Simulation summary

Task: estimate the DFT-PBEsol result for InGaN2 (R3m) (+2% biaxial strain in the (0001) plane, other dimensions held).
Answer: energy relative to the unstrained cell 10.58 meV/atom and mean in-plane stress, positive in tension 6.644 GPa

Q: What does DD-PBE0 give for GaO (Immm) (+3% biaxial strain in the (001) plane)?
A: The computed smallest direct gap is 2.919 eV.

Task: estimate the DFT-PBEsol result for the Ca-Cu-Zn compound Ca2CuZn3 (No. 166).
Answer: density of states within about 0.2 eV of the Fermi level 0.544 states/eV per atom, shear modulus (Hill average) 30.39 GPa, Young's modulus (Hill average) 77.85 GPa, elastic constant C11 101.7 GPa, elastic constant C12 37.80 GPa and elastic constant C13 37.67 GPa

Task: estimate the PET-OMAD-S (machine-learned potential) result for TiV2C2 (titanium vanadium carbide) (No. 166).
Answer: bulk modulus 219 GPa

Q: What does DFT-HSE06 give for Tl3CO3F (No. 176)?
A: The lattice constant a is 7.628 Å, the lattice constant c is 6.291 Å, the density is 7.250 g/cm³, the mean distance to the nearest neighbour is 1.950 Å and the mean distance from Tl to its 8 nearest neighbours is 2.995 Å.

Q: What does DFT-r2SCAN give for the Zr-Au compound Zr2Au (No. 12)?
A: The density of states within about 0.4 eV of the Fermi level is 0.613 states/eV per atom.

Task: estimate the evGW0@r2SCAN result for Ga3Al2BP6 (No. 156) (using the Ga3Al2BAs6 cell parameters).
Answer: computed smallest direct gap 1.383 eV

Task: estimate the DFT-r2SCAN result for Sr3Hf3Sb2P4 (No. 2).
Answer: density of states within about 0.4 eV of the Fermi level 0.164 states/eV per atom

Q: What does DFT-r2SCAN give for Sr4Ag2N (I4/mmm)?
A: The energy of formation is -0.38 eV/atom.

Task: estimate the HSE03 result for Be2SnGeP2As2 (C2).
Answer: computed band gap 1.17 eV

Task: estimate the rVV10 result for 2H-NbS2 (biaxially strained by -2.4% in the (0001) plane).
Answer: volume 19.0 Å³/atom

Q: What does GAM give for CsAg2Cl3 (Immm)?
A: The hole mass (harmonic mean over directions) is 1.287 m_e, the shear modulus (Hill average) is 7.32 GPa, the Young's modulus (Hill average) is 19.81 GPa, the Poisson's ratio (Hill average) is 0.354 and the longitudinal speed of sound in a polycrystal is 2.816 km/s.

Q: What does PBEsol+SOC give for LiMgPdSn-type CrFeCoGe?
A: The net moment is 0.75 μB/atom.
As measured, it has a saturation moment per atom of 0.75 μB (polycrystal, 5 K, M(H) in a PPMS).

Q: What does r2SCAN+D3(BJ) give for Ag4TeSe (No. 99)?
A: The energy of formation is -0.04 eV/atom.

Q: What does GAM give for Pb3SnSeTe3 (P4/mmm)?
A: The energy of formation is -0.30 eV/atom.

Q: What does DFT-HSE06 give for Ta6CN5 (No. 38)?
A: The volume is 11.4 Å³/atom.

Q: What does SCAN+rVV10 give for PtSnTe3S (No. 156) (-1% [11-20] uniaxial strain)?
A: The density of states within about 0.2 eV of the Fermi level is 0.415 states/eV per atom, the energy relative to the unstrained cell is 0.355 meV/atom and the uniaxial stress, positive in tension is -0.669 GPa.

Task: estimate the DFT-HSE06 result for La3PAs2 (No. 71) (remark: doubtful: the gap is so narrow that the bands may be crossed or inverted).
Answer: computed band gap 0.02 eV

Task: estimate the r2SCAN+D3(BJ) result for BiSb3P4O4 (No. 1).
Answer: density 5.142 g/cm³, mean distance to the nearest neighbour 1.934 Å, lattice constant a 5.397 Å, lattice constant b 6.426 Å, lattice constant c 7.588 Å and mean distance from the O site to its first shell of neighbours 1.533 Å

Task: estimate the DFT-HSE06 result for D019 Fe3Ga (remark: doubtful).
Answer: volume 13.1 Å³/atom
Measurements on Fe3Ga (Pm-3m) find a volume of 12.45 Å³/atom (diffraction).

Q: What does vdW-DF3-opt2 give for Cs2MgGeCl6 (No. 225)?
A: The volume is 27.4 Å³/atom.

Q: What does DFT-r2SCAN give for the Ir-Rh-Cu-Ga compound IrRhCuGa (No. 216)?
A: The density is 13.48 g/cm³, the mean distance to the nearest neighbour is 2.578 Å, the lattice constant a is 5.955 Å and the mean distance from the Cu site to its 8 nearest neighbours is 2.578 Å.

Q: What does TASK give for NiO (Fm-3m) (remark: not the ground state)?
A: The net moment is 1.00 μB/atom.

Q: What does DFT-r2SCAN give for Cd5SSe3Te (No. 160)?
A: The density is 5.430 g/cm³, the mean distance to the nearest neighbour is 2.641 Å, the lattice constant a is 4.359 Å, the lattice constant c is 53.46 Å and the mean distance from the Cd site to its 4 nearest neighbours is 2.673 Å.

Q: What does MACE-MPA-0 (machine-learned potential) give for CdZn3TeSe3 (No. 6)?
A: The energy of formation is -0.63 eV/atom.

Task: estimate the DFT-PBEsol result for MgZnSe2 (magnesium zinc selenide) (No. 115) (+2.25% [100]/[001] shear strain) (remark: without LO-TO splitting).
Answer: top optical phonon 303 cm-1

Q: What does DFT-r2SCAN give for AuAgF6 (gold silver fluoride) (No. 148)?
A: The energy of formation is -1.20 eV/atom.

Task: estimate the DFT-PBEsol result for the Fe-Pt-Co compound Fe3PtCo2 (No. 65).
Answer: net moment 1.87 μB/atom

Task: estimate the SCAN result for Si3GeS4Se4 (Imm2) (remark: doubtful: it includes the strain energy of another functional's geometry).
Answer: energy of formation -0.54 eV/atom

Q: What does DFT-r2SCAN give for the V-In compound V2In (No. 139)?
A: The lattice constant a is 3.185 Å, the lattice constant c is 9.389 Å, the density is 7.558 g/cm³ and the mean distance to the nearest neighbour is 2.626 Å.

Task: estimate the PET-OMat-S (machine-learned potential) result for In4GaAs2Sb3 (R3m).
Answer: lowest optical phonon at the zone centre (negative if imaginary) 24.96 cm⁻¹, mean lattice thermal conductivity at 300 K 7.411 W/(m K), lattice thermal conductivity across the c axis at 300 K 7.974 W/(m K) and mean lattice thermal conductivity at 300 K with a single isotope of each element 7.440 W/(m K)

Q: What does DFT (LDA) give for Nb2B (niobium boride) (No. 160) (remark: doubtful: it includes the strain energy of another functional's geometry)?
A: The energy of formation is -0.24 eV/atom.